Task: estimate the MACE-MPA-0 (machine-learned potential) result for Ag3PdZr4 (P4/mmm).
Answer: mean atomic volume 20 Å3/atom

Q: What does EAM (force field) give for AlNi7 (I4/mmm) (-0.75% equibiaxial strain in (100))?
A: The lowest zone-centre optic mode frequency (negative when imaginary) is 159.8 1/cm.

Q: What does r2SCAN meta-GGA give for CaSrGe2TeS3 (Pm)?
A: The computed band gap is 1.1 eV.

Task: estimate the r2SCAN meta-GGA result for NdCsO2 (R-3m).
Answer: max. atomic spin moment m_s 2.917 Bohr magnetons

Q: What does r2SCAN meta-GGA give for layered hexagonal MoMgN2 (+0.8% equibiaxial strain in (11-20))?
A: The cell parameter a is 2.926 angstrom, the lattice parameter c is 10.60 angstrom, the D_calc is 6.300 g/cm3, the mean nearest-neighbour (NN) spacing is 2.131 angstrom, the shortest N–neighbor distance in the first coordination shell is 2.122 angstrom and the largest N–ligand distance in the first coordination shell is 2.168 angstrom.
Experimentally, unstrained MoMgN2 (P63/mmc) has a = 2.924 Å (powder XRD).

Task: estimate the DFT-LDA result for delta′-Ti2N (I41/amd) (remark: doubtful: it includes the strain energy of another functional's geometry).
Answer: formation enthalpy -1.6 eV per atom
As measured, Ti2N (P42/mnm) has a formation enthalpy of -397.4 kJ/mol (handbook value quoted as experimental).

Q: What does r2SCAN meta-GGA give for InY5 (P4/mmm)?
A: The electronic density of states near the Fermi level (within about 0.4 eV) is 1.301 states/eV per atom and the maximum zone-centre phonon frequency ω_max of the modelled cell is 160.0 1/cm.

Q: What does HSE06 hybrid DFT give for SnAgPt2 (Fm-3m)?
A: The lowest zone-centre optic mode frequency (negative when imaginary) is 84.78 1/cm.

Task: estimate the DFT (PBEsol) result for GaInRb2S4 (P2/m).
Answer: bulk modulus B 50 GPa

Q: What does DFT (PBEsol) give for LuHOSe (P21/m) (remark: without LO-TO splitting)?
A: The ω_max(Γ) is 3432 1/cm.

Q: What does WC give for PdSr2O4 (Cmmm)?
A: The hole effective mass m_h* harmonically averaged over directions is 1.525 mₑ.

Q: What does AM05 give for Mo4NiNb3 (P4/mmm)?
A: The electronic density of states near the Fermi level (within about 0.2 eV) is 0.807 states/eV per atom.